First-principles data

DFT-PBE gives trigonal ZnCuO2 in P3m1 (remark: without LO-TO splitting) a top zone-centre optical mode of 472 cm-1.

RPBE gives alpha-titanium in P6_3/mmc (remark: without LO-TO splitting) a top zone-centre optical mode of 174 cm-1.

PET-OMAD-S (machine-learned potential) gives L10 NiCu in P4/mmm (+4.5% biaxial strain in the (100) plane) (remark: without LO-TO splitting) a top zone-centre optical mode of 240 cm-1.

Experimentally, ZnTe (zinc blende, F-43m) at ambient pressure has a highest zone-centre phonon of 177 cm⁻¹ (single crystal, 300 K, off-resonance Raman). DFT-PBEsol gives wurtzite ZnTe in P63mc (at 4 GPa) (remark: without LO-TO splitting) a top zone-centre optical mode of 208 cm-1.

PBE+D3(BJ) gives Hf4S7Se in P3m1 (-0.75% biaxial strain in the (0001) plane) (remark: without LO-TO splitting) a top zone-centre optical mode of 331 cm-1.

In experiments on NbC (Fm-3m), the zone-centre TO phonon is 17 THz (zone-centre optical mode, TO and LO not distinguished). SevenNet-0 (machine-learned potential) predicts that rock-salt niobium carbide in Fm-3m (remark: without LO-TO splitting) has a top zone-centre optical mode of 383 cm-1.

SevenNet-l3i5 (machine-learned potential) predicts that rhombohedral Al4PAsSb2 in R3m (remark: without LO-TO splitting) has a top zone-centre optical mode of 404 cm-1.

PET-OMat-S (machine-learned potential) predicts that orthorhombic NbTiGe2 in Pmm2 (remark: doubtful: it relaxed to a cell whose proportions differ from the given one's by over 8%; without LO-TO splitting) has a top zone-centre optical mode of 318 cm-1.

r2SCAN+rVV10 predicts that a free-standing 2D crystal of AgBP2S6 (+1.5% biaxial strain in its plane) (remark: without LO-TO splitting) has a top zone-centre optical mode of 654 cm-1.

PET-OMat-S (machine-learned potential) predicts that a free-standing 2D crystal of VSSe (-0.5% biaxial strain in its plane) (remark: without LO-TO splitting) has a top zone-centre optical mode of 386 cm-1.

rev-vdW-DF2 gives α-lead(II) oxide (remark: without LO-TO splitting) a top zone-centre optical mode of 396 cm-1.

PBE+D3(BJ) predicts that hexagonal Ga2TeSe in P6_3mc (-3% biaxial strain in the (0001) plane) (remark: without LO-TO splitting) has a top zone-centre optical mode of 300 cm-1.

MACE-MPA-0 (machine-learned potential) predicts that zinc-blende manganese selenide (remark: not the ground state; without LO-TO splitting) has a top zone-centre optical mode of 178 cm-1.

PET-OMAD-S (machine-learned potential) predicts that monoclinic Ge2In2STe4 in Cm (remark: without LO-TO splitting) has a top zone-centre optical mode of 231 cm-1.

MACE-MPA-0 (machine-learned potential) gives hexagonal SnTa3Se6 in P6_3/mcm (remark: without LO-TO splitting) a top zone-centre optical mode of 241 cm-1.

PET-OMat-S (machine-learned potential) gives trigonal AlGaInSb3 in P3m1 (+1.5% biaxial strain in the (0001) plane, other dimensions held) (remark: without LO-TO splitting) a top zone-centre optical mode of 293 cm-1.